Simulation summary

HISS+SOC gives BaCdPt2In (No. 22) a calculated energy band gap of 0.00 eV.
MN12-SX predicts that rock-salt lead selenide ([001]–[110] shear strain: +3.6%) has a calculated energy band gap of 0.88 eV. Experiment gives unstrained PbSe (Fm-3m) a band gap of 0.28 eV (300 K).
DFT-PBEsol gives NdRh2Pt3 (No. 65) a spin polarisation near the Fermi level of 52.29 % and a maximum spin magnetic moment on a single atom of 2.917 μ_B.
SG4 predicts that HfTaWMo (No. 35) has a volume of 17.1 Å^3/atom.
DFT-PBEsol predicts that Be2Zn3S5 (No. 160) has an average electron effective mass of 0.42 mₑ.
DFT-HSE06 predicts that chalcopyrite silver gallium telluride (biaxial ε∥ = -3%, (110) plane) has a calculated energy band gap of 1.35 eV. In the lab, unstrained AgGaTe2 (I-42d) shows a band gap of 1.32 eV.
DFT-PBEsol gives Sr2AuAs (No. 225) a modulus of rigidity (Hill average) of 29.67 GPa, a Hill Young's modulus EH of 73.86 GPa, a stiffness matrix element C11 of 102.3 GPa, a stiffness matrix element C12 of 21.19 GPa and a stiffness matrix element C44 of 24.03 GPa.
DFT-HSE06 gives Ti2AlCu (No. 123) (in the Ti2AlAg lattice) a lowest zone-centre optic mode frequency (negative when imaginary) of 147.0 cm^-1.